Calculated properties

compound, symmetry, case, theory, remark, result, experiment
SrGd2O4, Pnma, -, PBE+U, -, net magnetization 0.0 Bohr magnetons per atom, -
Mo1 S1 Se1, P-3m1, +4.5% uniaxial strain along [0001], LDA, -, volume per atom 19 Å3/atom, -
Mo1 S2 Se2 W1, Pm, "-4.5% biaxial strain in the (001) plane, other dimensions held", LDA, -, harmonic mean of the directional hole effective masses 0.998 m0, -
Ni1 Pd2 Pt1 Si4, Pm, +1.6% biaxial strain in the (100) plane, PBE, -, volume per atom 15 Å3/atom, -
Al3 Ga3 In2 N8, Pm, -3% biaxial strain in the (001) plane, PBEsol, -, harmonic mean of the directional hole effective masses 0.587 m0; E_strain 26.39 meV/atom; mean in-plane normal stress in the tension-positive convention -12.15 GPa, -
W2MoCrN4, P3m1, -, revTPSS, doubtful, N(E) within ~0.2 eV of EF 0.451 states/eV per atom, -
Ga1 In2 O6 Sc1, R3, -, PBEsol, -, volume per atom 12 Å3/atom, -
Bi1 Ge2 Sb3 Te8, Cm, -, SCAN, doubtful: it includes the strain energy of another functional's geometry, formation energy per atom 0.0 eV per atom, -
TiTaO4, Cmmm, at 7.5 GPa, PBEsol, -, volume per atom 11 Å3/atom, -
As2 In4 P1 Sb1, Pmm2, -, mBJ, -, electron effective mass m* 0.05 m0, -
yttrium oxyselenide, I4/mmm, -, PBEsol, -, calculated lowest direct bandgap 2.470 eV, -
Cu2SnS3, Cm, -1% uniaxial strain along [100], SevenNet-l3i5 (machine-learned potential), -, volume per atom 21 Å3/atom, unstrained Cu2SnS3 (Cc): volume 20.11 Å³/atom (diffraction)